Computed values

Task: estimate the PET-MAD-S 1.6 (machine-learned potential) result for GaB₄P₅ (R3m).
Answer: volume 13.1 Å3/atom

Q: What does optPBE-vdW give for FeCo2Sn (P4/mmm) (-1.6% biaxial strain in the (001) plane)?
A: The volume is 13.5 Å3/atom.

Task: estimate the GGA-PBEsol result for gold tantalum sulfide (AuTaS₃) (Cmcm) (at 12 GPa).
Answer: volume 16.3 Å3/atom

Task: estimate the HSE03 result for tantalum nickel boride (TaNi₂B₄) (Immm) (at 3 GPa).
Answer: volume 8.5 Å3/atom

Q: What does GGA-PBEsol give for iridium cobalt silicide (IrCoSi) (P4/nmm)?
A: The volume is 12.1 Å3/atom.

Task: estimate the GGA-PBEsol result for Ru6CoNi3 (P4mm) (-1.2% biaxial strain in the (001) plane).
Answer: volume 12.1 Å3/atom

Q: What does PET-OMat-S (machine-learned potential) give for gadolinium silicide (Gd₃Si₂) (P4/mbm)?
A: The volume is 24.3 Å3/atom.

Q: What does r²SCAN give for Ti₂Ir₂In intermetallic (P4/mbm)?
A: The volume is 16.6 Å3/atom.

Task: estimate the HSE result for Ge3SnSe2Te2 (P4mm).
Answer: volume 26.2 Å3/atom

Task: estimate the HSE result for platinum indium germanide (Pt₅InGe) (P4/mmm) (+1.5% biaxial strain in the (001) plane).
Answer: volume 16.5 Å3/atom

Task: estimate the r2SCAN+D4 result for C₂As₄O₄Se₃ (C2/c).
Answer: volume 20.8 Å3/atom

Task: estimate the GGA-PBEsol result for tetragonal CaTiO₃ (I4/mcm).
Answer: volume 11.1 Å3/atom
As measured, CaTiO3 (I4/mcm) has a volume of 11.76 Å³/atom (298 K, diffraction).